DFT results

elpasolite BiNaCs2F6
functional: GW (G0W0 from PBE)
calculated band gap: 7.7 eV

VSnS3Se (space group P3m1)
functional: r2SCAN
DOS spin polarization near EF: 87.28 %
maximum local spin moment: 1.338 Bohr magnetons

PdLi2O2 (space group Immm, No. 71), biaxial ε∥ = +3%, (100) plane
functional: PBE
remark: without LO-TO splitting
top zone-centre optical mode: 522 1/cm

NiPtCoFe (space group Pmmm, No. 47)
functional: EAM (force field)
remark: without LO-TO splitting
top zone-centre optical mode: 278 1/cm

Ir3Co5 (space group Cmm2)
functional: r2SCAN+rVV10
magnetic moment: 1.3 μB/atom

Ti2ScAuO6 (space group Pmm2, No. 25)
functional: SevenNet-0 (machine-learned potential)
E_form: -2.5 eV per atom

GeHf5N8 (space group I-4, No. 82)
functional: LDA
calculated band gap: 1.7 eV

PtPdSTe (space group R3m)
functional: rev-vdW-DF2
E_form: -0.1 eV per atom

Al2SeS (space group P-6m2, No. 187)
functional: PBE+D4
calculated band gap: 1.3 eV

PdPt3Si4 (space group Pm, No. 6)
functional: PET-OMAD-S (machine-learned potential)
remark: without LO-TO splitting
top zone-centre optical mode: 407 1/cm

CoFe2Mn (space group P2/m, No. 10), (001) plane strained biaxially by +2%, remaining dimensions unchanged
functional: PBE
mean NN distance: 2.447 Å
shortest center-to-vertex distance in the Fe coordination polyhedron: 2.436 Å
first-shell Fe bond distance (max.): 2.509 Å

In2SbBi (space group P21/m), +2.4% biaxial strain in the (001) plane, other dimensions held
functional: PBE
N(E) within ~0.2 eV of EF: 0.323 states/eV per atom
mean in-plane normal stress in the tension-positive convention: 1.424 GPa

8H-ZnS
functional: PBE
orientationally averaged effective hole mass (harmonic average): 0.403 m₀
observed: ZnS (phase not stated): hole mass = 0.58 m_e (300 K, zincblende and wurtzite not distinguished)

Ge5HfN8 (space group Pm, No. 6)
functional: PET-MAD-S 1.6 (machine-learned potential)
E_form: -0.4 eV per atom

Na3Bi2 (space group C2/c), +1.2% uniaxial strain along [100]
functional: PBEsol
remark: doubtful
N(E) within ~0.2 eV of EF: 0.297 states/eV per atom

AlPtMo6 (space group Pm-3, No. 200), +1.5% [110] uniaxial strain
functional: PET-OMat-S (machine-learned potential)
volume: 16 Å3/atom

ZrMoN2 (space group P-3m1)
functional: PBEsol
remark: doubtful
N(E) within ~0.2 eV of EF: 0.322 states/eV per atom

ZrHf3O8 (space group C2/c, No. 15)
functional: LDA
remark: doubtful
orientationally averaged effective hole mass (harmonic average): 1.208 m₀

hcp Ag
functional: PBE
remark: without LO-TO splitting
top zone-centre optical mode: 153 1/cm

Al2Ga3InP6 (space group Cm, No. 8)
functional: r2SCAN
orientationally averaged effective hole mass (harmonic average): 0.350 m₀

Ba2AsVO6 (space group P4/mmm, No. 123)
functional: r2SCAN
remark: doubtful
N(E) within ~0.2 eV of EF: 0.182 states/eV per atom
DOS spin polarization near EF: 57.92 %

AlScAg2O4 (space group P-3m1, No. 164)
functional: SevenNet-0 (machine-learned potential)
volume: 13 Å3/atom

normal spinel Al2MgO4
functional: rigid-ion Morse (force field)
volume: 9 Å3/atom
observed: volume = 9.45 Å³/atom (diffraction)

MoVN2 (space group P4/mmm, No. 123), at p = 3 GPa
functional: PBEsol
N(E) within ~0.2 eV of EF: 0.791 states/eV per atom
DOS spin polarization near EF: 15.41 %